First-principles data

NbRu$_{2}$IrO$_{8}$ (Cmm2) ([001] axis strained uniaxially by +2%) was studied in LDA, where its calculated band-gap energy equals 0.00 eV. MnPdNi$_{6}$ (P4/mmm) was studied in GGA-PBE, where its volume equals 11.8 Å^3/atom. Cs$_{2}$TeCl$_{3}$Br$_{3}$ (R3m) was studied in HSE03, where its calculated minimum direct energy gap equals 3.093 eV. Within GGA-PBEsol, L11 NiCu (R$\bar{3}$m) ([0001] axis strained uniaxially by +3%) is found to have a volume of 11.0 Å^3/atom. MgCdZnTe$_{3}$ (P3m1) was studied in r²SCAN, where its enthalpy of formation equals -0.71 eV/atom. Within RPBE, BaCaTi2O6 (P4/mmm) (+5.4% shear strain between [110] and [001]) is found to have an electron effective mass of 0.60 m_e. MgAg$_{2}$In (Fm$\bar{3}$m) (in the MgAg$_{2}$Cd lattice) was studied in r²SCAN, where its bulk elastic modulus equals 90 GPa. coloradoite (HgTe) was studied in r²SCAN, where its enthalpy of formation equals -0.20 eV/atom. Measurements on it find a formation enthalpy of -33.9 kJ/mol (298 K). NbS$_{2}$ (R3m) (at p = 8 GPa) was studied in LDA, where its electronic density of states near the Fermi level (within about 0.2 eV) equals 0.778 states/eV per atom and its average band velocity magnitude at E$_{F}$ equals 2.892 10⁵ m/s. Hf$_{2}$ZrGeO$_{8}$ (C2/m) was studied in SevenNet-0 (machine-learned potential) (remark: doubtful: it relaxed to a cell whose proportions differ from the given one's by over 8%), where its volume equals 11.1 Å^3/atom. Within GGA-PBE, CuZnInSb$_{2}$ (Pmmm) (at p = 3 GPa) is found to have a distance from In to its farthest first-shell neighbor of 3.086 Å and a volume change of -4.893 %. PbCdTe$_{2}$ (P3m1) (at p = 2 GPa) was studied in mBJ, where its hole conductivity effective mass (directional harmonic mean) equals 0.433 m_e. Within PBE+D3(BJ), VNbSe$_{4}$ (P$\bar{6}$m2) ((0001) plane strained biaxially by -0.8%) is found to have a perpendicular strain ε$_{⊥}$ along the (0001) normal of 0.333 %. NaVSe$_{2}$ (R$\bar{3}$m) was studied in GGA-PBE, where its electronic density of states near the Fermi level (within about 0.2 eV) equals 1.086 states/eV per atom, its average band velocity magnitude at E$_{F}$ equals 0.915 10⁵ m/s, its spin polarisation in the vicinity of the Fermi level equals 100 % and its maximum local spin moment equals 2.470 Bohr magnetons. SiO2 (Ima2) (+2% uniaxial strain along [100], other dimensions held) was studied in GGA-PBEsol, where its average nearest-neighbor distance ⟨d$_{NN}$⟩ equals 1.619 Å, its shortest O–X distance (X in the first shell) equals 1.613 Å and its distance from O to its farthest first-shell neighbor equals 1.629 Å. Within PET-OMAD-S+D3(BJ) (machine-learned potential), SrBaZr$_{2}$O$_{6}$ (P4/mmm) (+1.5% [100] uniaxial strain, lateral dimensions fixed) is found to have a strain energy E$_{s}$ of 3.117 meV per atom and a uniaxial stress σ (positive in tension) of 4.611 GPa. Within GGA-PBE, YInN$_{2}$ (P4/mmm) is found to have an a-axis lattice constant of 3.411 Å, a lattice parameter c of 4.825 Å, a theoretical density of 6.853 g/cm³ and an average nearest-neighbor distance ⟨d$_{NN}$⟩ of 2.412 Å. Within r²SCAN, Ni$_{3}$Sb$_{2}$PBr (C2) is found to have an electronic density of states near the Fermi level (within about 0.4 eV) of 0.485 states/eV per atom. Within r²SCAN, InSb-I is found to have a bulk elastic modulus of 43 GPa. Experiment gives InSb (F-43m) a bulk modulus of 46.7 GPa. AuAg$_{3}$In (R3m) ((0001) plane strained biaxially by -1.5%) was studied in PET-OMAD-S (machine-learned potential), where its strain energy E$_{s}$ equals 4.072 meV per atom and its average in-plane normal stress (+ tensile, − compressive) equals -2.456 GPa. Within r²SCAN, CaTi$_{2}$O$_{5}$ (Pmmn) is found to have a calculated band-gap energy of 3.44 eV. Within GGA-PBE, elpasolite Cs$_{2}$NaScCl$_{6}$ is found to have a G$_{H}$ of 10.78 GPa, an aggregate Young's modulus Y (VRH) of 27.22 GPa, a c$_{11}$ of 34.89 GPa, a c$_{12}$ of 11.18 GPa and a c$_{44}$ of 10.12 GPa. LaNbO$_{4}$ (P$\bar{4}$m2) was studied in SevenNet-l3i5 (machine-learned potential), where its volume equals 12.9 Å^3/atom. When LaNbO4 (C2/c) is measured, the volume is 13.95 Å³/atom (diffraction). Within GGA-PBE, cubic Heusler Ni$_{2}$MnGa is found to have an electronic density of states near the Fermi level (within about 0.2 eV) of 0.678 states/eV per atom, an average band velocity magnitude at E$_{F}$ of 4.240 10⁵ m/s, a spin polarisation in the vicinity of the Fermi level of -32.31 % and a maximum local spin moment of 3.252 Bohr magnetons. As measured, it has an ordered moment of 2.74 μB (L2_1, for Mn, extrapolated to 0 K, polarised neutron scattering).